Computed values

compound  symmetry  method  remark  result  experimental value
In3AlPAs3  R3m, no. 160  LDA  -  theoretical smallest valence-to-conduction band gap at the same k-point 0.238 eV  -
LiHfRhGe  F-43m  PBEsol  doubtful: two programs disagree under PBEsol  hole eff. mass (directional harmonic avg.) 0.620 mₑ  -
antifluorite Na2Se  Fm-3m, no. 225  PBEsol  -  average volume per atom 25.8 Å^3/atom  volume 26.31 Å³/atom (diffraction)
TeO2  C2, no. 5  PBEsol  -  lattice parameter along the a axis 7.027 angstrom; cell parameter along the b axis 4.739 angstrom; length of lattice vector c 5.392 angstrom; mass per unit volume 5.926 g cm⁻³; nearest-neighbor distance averaged over all atoms 1.947 angstrom; angle β between the conventional lattice vectors a and c 94.94 degrees  TeO2 (tetragonal, P41212): density 5.99 g/cm³ (298 K, X-ray density)